Computed values

Within RPBE, ReO3-type ScF3 is found to have a volume of 17.3 Å³/atom. Experimentally, it has a volume of 16.15 Å³/atom (300 K, diffraction).

Within B3LYP, B1 Na1 O8 Si3 [P-1, No. 2] is found to have a volume of 11.7 Å³/atom. In experiments on it, the volume is 11.30 Å³/atom (diffraction).

rock-salt RbH [Fm-3m] was studied in HSEsol, where its volume equals 26.0 Å³/atom. Measurements on it find a volume of 27.50 Å³/atom (diffraction).

Within HSE06+D3, B2 C1 Ni2 Y1 [I4/mmm, No. 139] is found to have a volume of 10.3 Å³/atom.

Within optB88-vdW, CdCl2-type NiI2 is found to have a volume of 29.1 Å³/atom.

Ni2In-type MnPtGa was studied in DFT (LDA), where its volume equals 13.7 Å³/atom. Experimentally, it has a volume of 15.08 Å³/atom (diffraction).

MnGeP2 [I-42d] was studied in OFR2, where its volume equals 19.9 Å³/atom.

H3 O4 P1 [P21/c, No. 14] was studied in PET-OMat (a learned potential that was trained on PBE), at its own relaxed structure and not DFT's, where its volume equals 10.9 Å³/atom. Measurements on H3 O4 P1 (P21/c) find a volume of 10.06 Å³/atom (295 K, diffraction).

the manganese bromide MnBr2 [P-3m1, No. 164] was studied in DFT (LDA), where its volume equals 24.1 Å³/atom.

Within PBE+D3, mixed-valence perovskite CsAuI3 is found to have a volume of 40.7 Å³/atom. Measurements on it find a volume of 41.49 Å³/atom (297 K, diffraction).

Within revPBE, alpha-Bi2Mo3O12 is found to have a volume of 23.5 Å³/atom. In the lab, Bi2Mo3O12 (P21/c) shows a volume of 13.99 Å³/atom (diffraction).

the rubidium copper zirconium selenide RbCuZrSe3 [Cmcm, No. 63] was studied in DFT-PBE, where its volume equals 26.1 Å³/atom.